Formula & Symmetry & System & Method & Volume [Å³/atom] & experiment \\
\hline
InGaBiI & P63mc & - & GGA-PBEsol & 35.4 & - \\
InAlPSb & R3m & - & PET-OMat-S (machine-learned potential) & 28.0 & - \\
RbY2CuS4 & Cmcm & - & GGA-PBEsol & 22.5 & - \\
ordered Si0.5Ge0.5 & P3m1 & - & SevenNet-l3i5 (machine-learned potential) & 22.0 & - \\
GeSi2C2Sn & Cm & +1.5% uniaxial strain along [010] & optB88-vdW & 15.8 & - \\
MoRu & P-6m2 & -0.8% biaxial strain in the (0001) plane & LDA & 14.0 & - \\
NiCu & Amm2 & - & MACE-MPA-0 (machine-learned potential) & 11.4 & - \\
RbLuSe2 & R-3m & -1.5% uniaxial strain along [0001] & GGA-PBE & 29.7 & unstrained RbLuSe2 (R-3m): volume 29.06 Å³/atom (153 K, diffraction) \\
Er4Ni7Ge6 & Im-3m & - & GGA-PBE & 15.9 & - \\
ordered Hf0.5Zr0.5O2 & P-4m2 & +0.8% uniaxial strain along [110] & MACE-MPA-0 (machine-learned potential) & 11.6 & - \\
CaAgO2 & Cmme & -1.2% uniaxial strain along [001] & GGA-PBEsol & 13.0 & - \\
Ta2WCo9 & R3m & -0.75% uniaxial strain along [11-20] & GGA-PBEsol & 11.3 & - \\